Computed values

According to r²SCAN+rVV10, W3NaO9 [No. 47] has an enthalpy of formation of -2.3 eV/atom.
At the HSE06 level, trigonal YOF shows a theoretical smallest valence-to-conduction band separation at the same k-point of 6.65 eV and a density ρ of 5.24 g/cc. In experiments on YOF (R-3m), the band gap is 7.2 eV (powder) and the density is 5.23 g/cm³ (rhombohedral, powder, X-ray density, X-ray diffraction).
According to r²SCAN+D4, SbSeI [No. 156] (gap: own, wavelength: 589, thickness: 500) has a theoretical blueshift of the optical absorption onset from the electronic band gap of 0.07 eV, a theoretical Kane energy parameter of the lowest vertical band-to-band transition of 2.00 eV, a difference in optical absorption threshold between polarizations of 0.00 eV, an α(589 nm) of 21.10 per μm, a photovoltaic efficiency limit for an absorber thickness of 500 nm of 30.5 % and a n at 589 nm of 4.20.
At the r²SCAN+rVV10 level, orthorhombic SnZnN2 [No. 33] shows an enthalpy of formation of -0.2 eV/atom.
According to r2SCAN, Ni12P5 [I4/m] has a spectral width of the hyperbolic region of 0.00 eV, a C* of 7, a CIELAB lightness of 77, an a* value of 0.00, a CIELAB yellow-blue coordinate b* of 7 and a minimum plasma frequency over polarization directions of 2.98 eV.
At the PBEsol level, Bi2ReZr3Hf3 [No. 189] shows a logarithmically averaged phonon energy ħω_log of 6.0 meV, a London magnetic penetration depth of the defect-free crystal of 138 nm, a superconducting coherence length in the clean limit of 7 nm, a superconducting gap variation over the Fermi surface of 30 % and a λ × mean-squared phonon energy of 170 meV².
According to r2SCAN, BeCo4MgSi2 [No. 123] has a cell volume per atom of 10 Å^3/atom.
According to r2SCAN, BiO4I [No. 29] has a cell volume per atom of 15 Å^3/atom. Measurements on BiO4I (Pca21) find a volume of 14.96 Å³/atom (296 K, diffraction).
According to r2SCAN, hexagonal perovskite Nb4Ba5O15 (remark: without LO-TO splitting) has an ω_max(Γ) of 849 1/cm.
According to r²SCAN+rVV10, SnCdSrSe4 [No. 40] has a four-phonon (4ph) share of scattering among the phonons responsible for heat transport at room temperature from the Peierls–Boltzmann equation in r2SCAN of 9 % and a maximum directional lattice thermal conductivity at room temperature from the Boltzmann transport equation with r2SCAN of 1.26 W m-1 K-1.
According to r2SCAN, Ca4SmO10B3 [No. 8] has an optical dielectric constant of 3.04, a lowest optical phonon frequency at Γ of 26 1/cm, a maximum phonon frequency ω_max at Γ (with NAC) of 1359 1/cm and a mean wavenumber of the polar vibrational modes of 181 1/cm.
According to r2SCAN, RhYC2 [No. 38] has a density ρ of 6.72 g/cc, a formation energy with respect to competing phases of 12 meV/atom, a cohesive energy of 6.63 eV/atom and a density of states at the Fermi level of 0.18 per eV per atom.
According to r2SCAN, HfGeTe3Se [No. 11] has a net magnetization of 0.0 μB/atom.
According to r2SCAN, SnInMgLi [No. 99] has an electrical resistivity due to phonon scattering at room temperature in the direction of highest conductivity, calculated with r²SCAN of 6.63 uOhm cm, a ratio of the largest to the smallest principal resistivity calculated with r2SCAN of 1.85, a phonon-limited resistivity at 77 K from the Ziman formula (r2SCAN) of 1.51 uOhm cm, a r2SCAN phonon-limited TCR at room temperature of 0.351 % per K, a Drude momentum relaxation time at room temperature calculated with r²SCAN of 9.0 fs and an intraband plasma energy at the r2SCAN level of 8.34 eV.
According to spin-polarised G₀W₀@HSE06, NiCaO2 [No. 227] (start: HSE06) has an energy of the lowest unoccupied d state relative to the CBM (G0W0 on HSE06) of 0.21 eV.
At the r²SCAN+D4 level, HfNI [No. 11] shows a cell volume per atom of 26 Å^3/atom.
According to r2SCAN, KAg3S2 [Fd-3m] has an enthalpy of formation of -0.5 eV/atom.
At the r2SCAN level, ramsdellite-type TiO2 shows a net magnetization of 0.0 μB/atom.
According to r2SCAN, InZrScN [No. 187] has a theoretical VBM–CBM gap of 0.0 eV.
According to r2SCAN, In2AgPd3Hf2 [No. 115] has a density ρ of 11.77 g/cc, a formation energy with respect to competing phases of 27 meV/atom, a cohesive energy of 4.65 eV/atom and a density of states at the Fermi level of 0.48 per eV per atom.
According to r2SCAN, Zr2Li3NaN4 [No. 164] has an enthalpy of formation of -1.2 eV/atom.
At the r²SCAN with independent particles and HSE06's gap level, antifluorite K2Se shows an ion-clamped dielectric constant within the independent-particle approximation (IPA) of 3.24, an Abbe's number of 10.8, a difference in optical absorption threshold between polarizations of 0.00 eV, a photovoltaic efficiency limit for an absorber thickness of 500 nm of 3.0 % and an α(589 nm) of 0.00 per μm.
At the r2SCAN level, Mg3Ba2GeSb2 [No. 194] shows an enthalpy of formation of -0.8 eV/atom.
According to HSE06, PbBrF [No. 129] has a theoretical VBM–CBM gap of 3.6 eV.